{"compound": "Cr4ZnGaC2 (chromium zinc gallium carbide)", "space_group": "P-6m2", "method": "r2SCAN", "V/N [Å³ per atom]": 11.9}
{"compound": "TmAg2In", "space_group": "Fm-3m", "method": "r2SCAN", "V/N [Å³ per atom]": 20.4, "observed": "volume = 20.24 Å³/atom (diffraction)"}
{"compound": "Zr2SnC MAX phase", "space_group": "P63/mmc", "method": "r2SCAN", "V/N [Å³ per atom]": 18.1}
{"compound": "intermetallic Ca3Ag2Al7", "space_group": "R-3m", "method": "r2SCAN", "V/N [Å³ per atom]": 20.2, "observed": "volume = 20.31 Å³/atom (diffraction)"}
{"compound": "β-GaAlO3", "method": "HSE06", "V/N [Å³ per atom]": 9.8}
{"compound": "Ho3N2 (holmium nitride)", "space_group": "R-3m", "system": "ISPIN = 1", "method": "r2SCAN", "V/N [Å³ per atom]": 17.9}
{"compound": "Ba5Ta2O10 (barium tantalum oxide)", "space_group": "Cmc21", "method": "r2SCANh", "V/N [Å³ per atom]": 17.1}
{"compound": "Ag2CdGeS4", "space_group": "I-42m", "method": "HSE06", "V/N [Å³ per atom]": 23.3}
{"compound": "delafossite CuRhO2", "space_group": "R-3m", "method": "r2SCAN+U+rVV10", "V/N [Å³ per atom]": 11.6, "observed": "volume = 11.71 Å³/atom (diffraction)"}
{"compound": "Hf2ON", "space_group": "R-3m", "method": "optB86b-vdW", "V/N [Å³ per atom]": 11.7}
{"compound": "Ti3SnO8 (titanium tin oxide)", "space_group": "P2/m", "method": "HSE06", "V/N [Å³ per atom]": 10.7}
{"compound": "CuCd2InSe4", "space_group": "I-42m", "method": "r2SCAN", "V/N [Å³ per atom]": 26.6}
{"compound": "CuMnO3F", "space_group": "C2/m", "method": "r2SCAN+U+rVV10", "V/N [Å³ per atom]": 9.4}
{"compound": "intermetallic Ti4CoAg", "space_group": "P4/mmm", "method": "r2SCAN", "V/N [Å³ per atom]": 15.8}
{"compound": "Ba2MnV2O8(OH)", "space_group": "P21/m", "method": "r2SCAN+U", "V/N [Å³ per atom]": 13.7, "observed": "volume = 13.60 Å³/atom (293 K, diffraction)"}
{"compound": "AlGeSe", "space_group": "R-3m", "method": "r2SCAN", "V/N [Å³ per atom]": 25.0}